Calculated properties

| Compound | Space group | Case | Functional | Remark | Result | lab value |
|---|---|---|---|---|---|---|
| Ti3MoSi4 | Pm, monoclinic | - | PET-OMat-S (machine-learned potential) | - | bulk modulus 159 GPa | - |
| SiCO4 | Cmmm | at 10 GPa | r2SCAN+rVV10 | - | volume 6.9 Å³/atom | - |
| Nb5C2N3 | R-3m, rhombohedral | - | MACE-MPA-0 (machine-learned potential) | - | shear modulus (Hill average) 73.06 GPa; Young's modulus (Hill average) 202.8 GPa; elastic constant C11 421.5 GPa; elastic constant C12 232.0 GPa; elastic constant C13 266.7 GPa; elastic constant C33 344.5 GPa | - |
| ScAlN2 | P4/mmm, tetragonal | under biaxial strain of -1.2% in the (100) plane | PBEsol | - | energy relative to the unstrained cell 5.096 meV/atom; mean in-plane stress, positive in tension -6.743 GPa | - |
| KTiPBr2 | P-6m2, hexagonal | - | PBEsol | without LO-TO splitting | highest zone-center phonon 330 cm-1 | - |
| VReSe4 | P-6m2 | - | r2SCAN+rVV10 | - | magnetic moment 0.24 μB/atom | - |
| Ni2HfTiO6 | R3, rhombohedral | - | PBE | - | magnetic moment 0.40 μB/atom | - |
| Ag2ClBr | Imma, orthorhombic | under biaxial strain of +2.4% in the (001) plane | PBE | - | volume 23.9 Å³/atom | - |
| SnSbBr | P3m1 | - | r2SCAN+rVV10 | without LO-TO splitting | highest zone-center phonon 172 cm-1 | - |
| Ge2SnN4 | Pm, monoclinic | - | PET-OMat-S (machine-learned potential) | without LO-TO splitting | highest zone-center phonon 844 cm-1 | - |
| PtNi3 | C2/m, monoclinic | ferromagnetic | r²SCAN | doubtful: it includes the strain energy of another functional's geometry | formation energy -0.06 eV/atom | - |
| InLiH2F2 | R3m, rhombohedral | pressure: 2 GPa | PBEsol | - | electron effective mass 0.49 m_e | - |
| lacunar spinel Mo4AlS8 | F-43m, cubic | - | WC | doubtful: the smearing may have much effect on the result | largest spin moment on one atom 0.000 μB | - |
| LiCNi3 | Pm-3m, cubic | same cell size and shape as MgCNi3 | PBE | - | mean distance to the nearest neighbour 2.068 Å; mean distance from the Li site to its 12 nearest neighbours 2.700 Å | - |
| sphalerite-type cadmium(II) telluride | - | [111] axis strained uniaxially by -3% | Stillinger-Weber (force field) | - | volume 33.9 Å³/atom | unstrained CdTe (F-43m): volume 34.01 Å³/atom (diffraction) |
| Sb2Te3 | R-3m | +2% biaxial strain in the (0001) plane, other dimensions held | PBE+D3(BJ) | - | lowest optical phonon at the zone centre (negative if imaginary) 48.92 cm⁻¹ | - |
| MnFePd6 | P4/mmm, tetragonal | - | PBE | - | density 10.47 g/cm³; mean distance to the nearest neighbour 2.743 Å; lattice constant a 5.515 Å; lattice constant c 3.907 Å; mean distance from the Pd site to its 12 nearest neighbours 2.759 Å | - |
| ScBN2 | Pna21, orthorhombic | - | B3LYP | - | calculated smallest direct gap 3.543 eV | - |
| Sc2Mn2Os3B4 | Pbam, orthorhombic | - | PBE | - | volume 11.2 Å³/atom | - |
| strontium magnesium tungstate (Sr2MgWO6) | P4/mbm, tetragonal | - | r²SCAN | - | density 6.276 g/cm³; mean distance to the nearest neighbour 2.055 Å; lattice constant a 5.546 Å; lattice constant c 8.247 Å | - |
| Y2Sb4Te9 | - | sheet, same cell size and shape as Bi2Sb4Te9 | PBEsol | - | ionization potential 5.18 eV | - |
| Pd4GeSi | P-6m2, hexagonal | - | PBE | - | volume 14.9 Å³/atom | - |
| PNbO4 | Cmcm, orthorhombic | - | r2SCAN+D3(BJ)-ATM | - | formation energy -2.42 eV/atom | - |
| Al2GaP3 | Cc, monoclinic | under biaxial strain of -1.5% in the (001) plane | GW (G₀W₀@PBE) | - | calculated smallest direct gap 2.576 eV | - |
| In2Ga3AlAs6 | P3m1, trigonal | under biaxial strain of -0.5% in the (0001) plane | PBE0 | - | calculated band gap 1.52 eV | - |
| lead zirconate titanate 50/50 (Pb2ZrTiO6) | R3m, rhombohedral | - | rSCAN | doubtful: it includes the strain energy of another functional's geometry | formation energy -2.62 eV/atom | - |
| GaAl3Sb4 | P-4m2, tetragonal | - | HSE06@PBE | - | calculated band gap 1.45 eV | - |
| GdLaBr6 | - | sheet, on the lattice of GdYBr6 | PBE | - | ionization potential 7.56 eV | - |
| InGaO3 | Cm | -3% biaxial strain in the (100) plane | PBE | - | lattice constant a 13.12 Å; lattice constant b 3.129 Å; lattice constant c 6.252 Å; density 6.204 g/cm³; mean distance to the nearest neighbour 1.965 Å; shortest distance from Ga to its first shell of neighbours 1.895 Å | - |
| Pb2Si4C3Ge3 | P3m1 | - | SevenNet-0 (machine-learned potential) | doubtful: it includes the strain energy of another functional's geometry | formation energy 0.51 eV/atom | - |
| Li2VSe2 | P-4m2, tetragonal | - | SevenNet-l3i5 (machine-learned potential) | - | formation energy -0.84 eV/atom | - |
| PbHg5S6 | Pm, monoclinic | - | r²SCAN | doubtful | hole mass (harmonic mean over directions) 1.348 m_e | - |